Calculated properties

Al5InP6 in P31m, No. 157 / DFT-PBEsol / lowest Γ-point phonon frequency excluding acoustic modes (imaginary reported as negative): 81.97 cm^-1 / mean electronic dielectric constant ε∞: 8.755 / polarization-averaged long-wavelength refractive index: 2.959 / optical anisotropy Δn (ne − no): 0.058
WMoO6 in P21/m, P21/m order with 33% unlike pairs / rev-vdW-DF2 / ΔEf: -2.15 eV atom⁻¹
Li4TiNi3O8 in C2/m, No. 12 / DFT-r2SCAN / maximum local spin moment: 1.250 μB
CrF3 (chromium(III) fluoride) in R-3c, No. 167, NSP calculation / DFT-PBEsol / a: 5.013 Å / lattice constant c: 13.05 Å / crystal density: 3.824 g/cc / mean distance to the closest neighbouring atom: 1.878 Å [observed: CrF3 (VF3 type, R-3c): a = 4.989, c = 13.219 Å; CrF3 (rhombohedral, R-3c): density 3.8 g/cm³]
ordered GaSe0.5S0.5 in P-6m2, No. 187 / PBE+D3(BJ) / mean distance to the closest neighbouring atom: 2.406 Å / a: 3.679 Å / lattice constant c: 15.67 Å / Ga-site bond length averaged over the 4 nearest neighbours: 2.418 Å
GaPbTe in R-3m, No. 166, -1.5% (0001) biaxial strain / rev-vdW-DF2 / εzz (z normal to the (0001) plane): 0.987 %
In2Si2O7 in C2/m, -2% biaxial strain in the (001) plane / DFT-PBEsol / largest Si–ligand distance in the first coordination shell: 1.644 Å / εzz (z normal to the (001) plane): 2.223 %
AlGe2TaO6 in P4/mmm, No. 123 / SevenNet-l3i5 (machine-learned potential) / ΔEf: -1.94 eV atom⁻¹
Fe3Ir6GeSi2 in P-3m1, No. 164, constrained to the Fe3Co6GeSi2 lattice / DFT-PBEsol / mean distance to the closest neighbouring atom: 2.363 Å / d_avg (Ir site to first-shell neighbours): 2.544 Å
ScTaPd6 in P4/mmm, No. 123, +4.5% [001] uniaxial strain / DFT-PBEsol (remark: doubtful) / DOS within ~0.2 eV of EF: 0.227 states/eV per atom
MoTiSe4, atomically thin sheet / revPBE / calculated bandgap: 0.00 eV
GaAl2N3 in P3m1, No. 156 / HSE06@PBE / calculated minimum direct energy gap: 4.131 eV [observed: GaAl2N3 (alloy, P63mc): band gap 4.87 eV (film, optical transmittance and reflectance)]